First-principles data

Co2CrGe (space group P4/mmm) by MS-B86bl => DOS within ~0.2 eV of EF 0.347 states/eV per atom, average band velocity magnitude at EF 3.263 10⁵ m/s, spin polarisation near the Fermi level 94.10 %, maximum local spin moment 2.175 μ_B
Ag3Au2Y3 (space group P-62m), +2% strain applied along the [11-20] axis by r2SCAN meta-GGA => unit cell dimension a 7.467 angstrom, unit-cell edge length c 3.730 angstrom, density 8.960 g/cc, average nearest-neighbor distance 2.938 angstrom, min. Y–1NN distance 2.950 angstrom, longest Y bond length in the first coordination shell 3.421 angstrom
Y4CGa2 (space group I4/mmm) by GGA-PBEsol => V/N 23.3 Å3/atom
Ir2PtAl3 (space group P4/mmm), on the lattice of Co2PtAl3 by mBEEF => DOS within ~0.2 eV of EF 0.190 states/eV per atom
C6H6F8O6 (space group C2/c), at a pressure of 2 GPa by DD-r2SCANH => calculated Eg 9.47 eV
W3MoTe8 (space group Pm) by HSE06+D3(BJ) => calculated Eg 0.00 eV
YMg2AsO6 (space group R3), R3 site ordering, fraction of unlike pairs = 54% by RPA@r2SCAN => energy difference ΔE with respect to the R3 arrangement having 100% dissimilar-atom pairs -34.70 meV atom⁻¹
VTiN2 (space group R-3m), +1.2% strain applied along the [11-20] axis by GFN1-xTB (tight binding) => V/N 8.4 Å3/atom
LaNa3Se3 (space group R-3) by rMGGAC => electron effective mass 1.48 mₑ
rhombohedral Se (space group R-3), at a pressure of 3 GPa by vdW-DF3-opt2 => V/N 23.1 Å3/atom; vs lab value: Se (R-3) at ambient pressure: volume = 27.51 Å³/atom (diffraction)
HfTi3O8 (space group Cm), +1% biaxial strain in the (001) plane by r2SCAN meta-GGA => unit cell dimension a 10.65 angstrom, b-axis length 3.884 angstrom, unit-cell edge length c 7.613 angstrom, density 5.108 g/cc, average nearest-neighbor distance 1.944 angstrom, min. O–1NN distance 1.892 angstrom
Mo3B4 (space group Immm), with the lattice vectors of Cr3B4 by r2SCAN meta-GGA => calculated Eg 0.00 eV